Simulation summary

Hf2TiPtSe8 [P2/m], at 2 GPa / r2SCAN+rVV10 / volume: 22.4 Å³/atom
As1 Sb1 [#186] / rev-vdW-DF2 / volume: 32.2 Å³/atom; vs experiment: As1 Sb1 (R-3m): volume = 25.35 Å³/atom (diffraction)